Calculated properties

WCuNi6 [P4/mmm]
functional: HSE
computed band gap E_g: 0.00 eV

Ca5BiPO2 [Cm]
functional: PBEsol+D3(BJ)
electron band mass: 0.23 mₑ

CrOF2 [P4/mmm]
functional: r²SCAN
remark: not the ground state
Debye temperature from elastic wave velocities: 691.0 K

HgGeBi2 [I-42d], -1.6% uniaxial strain along [110]
functional: r²SCAN
V/N: 34.9 Å³ per atom

TaNb2N3 [R32]
functional: HSE
shear modulus (VRH average): 258.7 GPa
E_VRH: 625.8 GPa
elastic stiffness c11: 672.8 GPa
elastic stiffness c12: 218.7 GPa
elastic stiffness c13: 141.5 GPa
elastic stiffness c33: 891.3 GPa

C14H12F12I2N2 [P-1], under 4 GPa
functional: rVV10
computed band gap E_g: 3.47 eV

CsBr [Pm-3m], using the TlBr cell parameters
functional: HSE
electron band mass: 0.46 mₑ

LuMnRuGe2 [I-4m2]
functional: GGA-PBEsol
electronic DOS in a window of about ±0.2 eV centered on the Fermi energy: 0.319 states/eV per atom
spin polarization near E_F: 21.46 %
largest atomic spin magnetic moment: 2.671 μB

AlYZn2 [Fm-3m]
functional: r²SCAN
remark: without LO-TO splitting
top zone-centre optical mode: 205 cm-1

wurtzite-stannite Cu2ZnGeSe4, biaxially strained by -0.8% in the (100) plane
functional: GGA-PBEsol
computed band gap E_g: 0.00 eV
experiment: unstrained Cu2ZnGeSe4 (I-4): band gap 1.38 eV (powder, diffuse reflectance)

ordered GaTa0.25Nb0.75O4 [C2], under uniaxial strain of -3.6% in the [001] direction, other dimensions fixed
functional: evGW0@r²SCAN
computed band gap E_g: 5.28 eV

SO2 [P21]
functional: CAM-B3LYP
computed band gap E_g: 7.78 eV